TiPtSi (F-43m), -0.5% biaxial strain in the (001) plane / GW (G₀W₀@r2SCAN) / calculated E_gap 1.34 eV
HfB (Cmcm) / HSE06 / V/N 12.9 Å^3/atom
cubic barium oxide (F-43m, #216) / r²SCAN (remark: without LO-TO splitting) / highest optical phonon frequency at Γ 263 cm-1; vs experiment: BaO (Fm-3m): highest zone-centre phonon = 146 cm⁻¹ (infrared TO mode)
YSeI (Pmmn), on the lattice of YSI / DD-r2SCANH / calculated E_gap 3.71 eV